Calculated properties

* Fe$_{3}$Ni$_{2}$ in C2/m, -1.5% [001] uniaxial strain: DFT (PBE) net moment 1.8 μB/atom; vs measured: unstrained Fe0.6Ni0.4 (alloy, Fm-3m): saturation moment per atom = 1.673 μB (5 K, SQUID magnetometry)
* H$_{12}$CuGeN$_{2}$O$_{6}$ in P$\bar{1}$: r2SCAN+D3(BJ) net moment 0.0 μB/atom